Experimentally, unstrained TiO2 (I41/amd) has a volume of 11.37 Å³/atom (298 K, diffraction). GFN1-xTB (tight binding) gives anatase titanium dioxide [I4_1/amd] (-2.25% uniaxial strain along [001]) a mean atomic volume of 10.1 Å³/atom.
Experiment gives unstrained SiC (R3m) a volume of 10.33 Å³/atom (diffraction). PBEsol+D3 predicts that 4H-silicon carbide (+3% biaxial strain in the (0001) plane) has a mean atomic volume of 10.9 Å³/atom.
LAK gives half-Heusler titanium cobalt antimonide [F-43m] (-1.2% uniaxial strain along [110]) a mean atomic volume of 17.2 Å³/atom.
CHGNet 0.3.0 (machine-learned potential) predicts that Al2Ga2CdMgO8 [Imm2] (-1% uniaxial strain along [100]) has a mean atomic volume of 10.8 Å³/atom.
PET-MAD-S 1.6 (machine-learned potential) predicts that Pb2MgS2Se [P3m1] has a mean atomic volume of 24.6 Å³/atom.
SevenNet-l3i5 (machine-learned potential) gives HfSn3O8 [C2/m] (+0.8% biaxial strain in the (001) plane) a mean atomic volume of 12.7 Å³/atom.
In experiments on unstrained WO3 (P4/nmm), the volume is 13.83 Å³/atom (diffraction). PBEsol predicts that α-tungsten trioxide [P4/nmm] (+3% uniaxial strain along [110]) (remark: doubtful) has a mean atomic volume of 14.1 Å³/atom.
Experimentally, unstrained SiO2 (P6222) has a volume of 13.23 Å³/atom (diffraction). PBE gives beta-quartz silica (+1% uniaxial strain along [11-20]) a mean atomic volume of 14.1 Å³/atom.
PBE+D3(BJ) gives MoSbBr [P-6m2] (at 2 GPa) a mean atomic volume of 20.8 Å³/atom.
When MgO (Fm-3m) is measured, the volume is 9.35 Å³/atom (300 K, diffraction). PBEsol predicts that wurtzite magnesium oxide [P6_3mc] has a mean atomic volume of 11.9 Å³/atom.
PBE predicts that the lithium strontium cobalt nitride LiSr2CoN2 [P4_2/mnm] (spins ferromagnetic) has a mean atomic volume of 17.9 Å³/atom.
PBEsol predicts that ordered InP0.8Sb0.2 [I-4m2] (-1% uniaxial strain along [100]) has a mean atomic volume of 27.0 Å³/atom.
CHGNet 0.3.0 (machine-learned potential) predicts that the potassium rubidium cobalt oxide KRbCo2O3 [R-3m] (remark: not the ground state) has a mean atomic volume of 25.8 Å³/atom.
LDA gives TaPBr [P-6m2] a mean atomic volume of 18.7 Å³/atom.
PBEsol predicts that Sr2Ga3Al5 [P2] (-1.2% uniaxial strain along [001]) has a mean atomic volume of 21.3 Å³/atom.
PET-OMat-S (machine-learned potential) predicts that ordered Hf0.5Zr0.5S2 [R-3m] has a mean atomic volume of 19.3 Å³/atom.
r2SCAN+rVV10 predicts that MgGe2TiO5 [P3m1] (at 0.5 GPa) has a mean atomic volume of 13.8 Å³/atom.
r2SCAN gives ordered Sn0.5Si0.5O2 [P2_1/c] a mean atomic volume of 9.1 Å³/atom.
In the lab, Ni2Ta (I4/mmm) shows a volume of 13.23 Å³/atom (diffraction). r2SCAN predicts that C11b Ni2Ta has a mean atomic volume of 12.9 Å³/atom.
SevenNet-0 (machine-learned potential) gives LaThW2B8 [Amm2] (+1.5% biaxial strain in the (001) plane) a mean atomic volume of 11.7 Å³/atom.
When unstrained Sb2SeTe2 (R-3m) is measured, the volume is 30.32 Å³/atom (302 K, diffraction). PET-OMAD-S+D3(BJ) (machine-learned potential) predicts that Sb2SeTe2 [C2/m] (+1% biaxial strain in the (001) plane) has a mean atomic volume of 28.1 Å³/atom.
EAM (force field) gives W3Mo4 intermetallic [R3m] a mean atomic volume of 15.8 Å³/atom.
In experiments on Cu (Fm-3m), the volume is 11.81 Å³/atom (diffraction). SevenNet-l3i5 (machine-learned potential) predicts that copper [Fm-3m] has a mean atomic volume of 11.8 Å³/atom.
Experiment gives unstrained InGaO3 (P63/mmc) a volume of 11.42 Å³/atom (diffraction). PBE predicts that the indium gallium oxide InGaO3 [R-3] (-2.4% uniaxial strain along [1-100]) has a mean atomic volume of 11.5 Å³/atom.
LDA gives the scandium aluminum indium nitride Sc2AlIn3N6 [P2/m] a mean atomic volume of 11.2 Å³/atom.
MEAM (force field) predicts that γ-titanium aluminide (-1.2% biaxial strain in the (100) plane) has a mean atomic volume of 16.4 Å³/atom.
PBEsol predicts that MgZnTe2 [R3m] (at 1 GPa) has a mean atomic volume of 29.9 Å³/atom.
Experimentally, Sn (I4/mmm) has a volume of 29.51 Å³/atom (diffraction). PBE+D3 gives bct tin [I4/mmm] a mean atomic volume of 27.8 Å³/atom.
LDA predicts that ordered Mg0.5Zn0.5O [P3m1] (-1.5% biaxial strain in the (0001) plane) has a mean atomic volume of 11.3 Å³/atom.
PBE+D3(BJ) predicts that the aluminum oxide Al4O3 [P2_1/m] has a mean atomic volume of 12.2 Å³/atom.
PBEsol predicts that CuAu-ordered In0.5Ga0.5Sb has a mean atomic volume of 31.5 Å³/atom.
PBE gives the magnesium mercury zinc oxide MgHg2ZnO4 [Pmmm] (at 8 GPa) a mean atomic volume of 12.3 Å³/atom.